Computed values

CdLi2GeS4 (No. 31); hybrid DFT (HSE06); lattice constant a: 7.778 Å; lattice constant b: 6.864 Å; lattice constant c: 6.405 Å [experiment: a = 7.737, b = 6.85, c = 6.369 Å (296 K, diffraction, on the paper's own axes)]
NiCoZr2 (No. 11), (010) surface, 8.0 Å film; DFT (r2SCAN); surface energy: 2.07 J/m²
Cd2MgS3 (No. 8), neutral V_Cd center (site 4 of 4), 36-atom cell, from the pure elements; PET-OMat-S (machine-learned potential); formation energy: 3.98 eV
PtSnSe4 (No. 164), neutral V_Pt center, 48-atom cell; rVV10; density of states within about 0.4 eV of the Fermi level: 0.268 states/eV per atom
Co3Pt4Ni (I4/mmm), (100) surface, 7.5 Å film; HISS; net magnetic moment: 1.24 μB per atom
Cr3CoTe8 (C2/m), sheet, 2 layers; rVV10; net magnetic moment: 0.60 μB per atom
Ga6PdPtBa2 (No. 166); MACE-MPA-0 (machine-learned potential); volume: 23.3 Å³ per atom
SnSi7Ge8 (No. 5), Bi_Ge center (site 2 of 4), 1 in 24; DFT (r2SCAN); lattice constant a: 7.976 Å; lattice constant b: 11.30 Å; lattice constant c: 7.967 Å; mean distance from the doped site to its 4 nearest neighbours: 2.695 Å; change in volume per atom: 1.498 %
Ga8RuZr2 (No. 123), neutral V_Ru center, 44-atom cell; DFT (r2SCAN); mean outward shift of the defect site's first shell of neighbours: -0.102 Å; largest shift of a host atom: 0.102 Å
LaAg6Al6 (C2/m), neutral Al-on-Ag antisite (site 1 of 3), 26-atom cell, from the pure elements; r2SCAN+SOC (remark: doubtful: it includes the strain energy of another functional's geometry); formation energy: 0.09 eV
Nb4AgCu3O12 (No. 1); SG4 (remark: doubtful: it includes the strain energy of another functional's geometry); energy of mixing from CuNbO3 and AgNbO3 in the P21/c structure: 15.28 meV/atom
Bi4Sr10O3 (No. 139), neutral Bi_Sr center (site 2 of 4), 34-atom cell; DFT (r2SCAN); mean outward shift of the defect site's first shell of neighbours: 0.777 Å; largest shift of a host atom: 0.955 Å
Ag2BaGeS4 (No. 23), (100) surface, 10.0 Å film; hybrid DFT (HSE06) (remark: doubtful: a label or description may not fit the structure that was computed); mean distance to the nearest neighbour: 2.425 Å; distance between the film's outermost nuclei: 9.560 Å; shortest distance between two atoms: 2.214 Å
CuPd9Pt2 (No. 123), Cd_Pd center (site 4 of 4), 5.56% Cd; DFT (LDA); density of states within about 0.4 eV of the Fermi level: 1.381 states/eV per atom
Mo3WSe5Te3 (No. 6), neutral Se_i center, 24-atom cell; GW (G0W0@PBEsol) (remark: doubtful: the cell, or its vacuum, may be too small for this result); calculated widest gap near the Fermi level: 0.591 eV; calculated gap between filled and empty levels: 0.591 eV
Au5Ba4Ge3 (No. 8), neutral V_Ge center (next to 3 Au), 36-atom cell, from the pure elements; hybrid DFT (HSE06) (remark: doubtful: it includes the strain energy of another functional's geometry); formation energy: 1.14 eV
ZnCuLuAs2 (No. 156), (11-20) surface, 8.1 Å film; DFT (r2SCAN); surface energy: 0.90 J/m²
Ti2CeO6 (No. 162); hybrid DFT (HSE06); calculated band gap: 3.44 eV [experiment: Ti2CeO6 (C2/m): band gap = 2.7 eV]
Pt6Cr2B (No. 225), (111) surface, 18.4 Å film; DFT (r2SCAN); work function: 5.53 eV
ScGe2TaO8 (No. 119), S_O center (site 1 of 2), 1 in 32; SOGGA (remark: doubtful: it includes the strain energy of another functional's geometry); substitution energy: 4.19 eV
GaIn4P4Sb (No. 44), (100) surface, 4.2 Å film; DFT-PBEsol; ionization potential: 4.59 eV
Pt9Pd2Sb (P4/mmm), neutral Pd-on-Pt antisite (site 4 of 4), 24-atom cell, from the pure elements; hybrid DFT (HSE06) (remark: doubtful: it includes the strain energy of another functional's geometry); formation energy: -0.25 eV
Zr3Ca3Te3S2O16 (No. 1), far pair; SCAN; calculated widest gap near the Fermi level: 2.274 eV; calculated gap between filled and empty levels: 2.274 eV
CrCuSr2O3S (No. 129), (100) surface, 5.8 Å film; hybrid DFT (HSE06); largest spin moment on one atom: 2.519 μB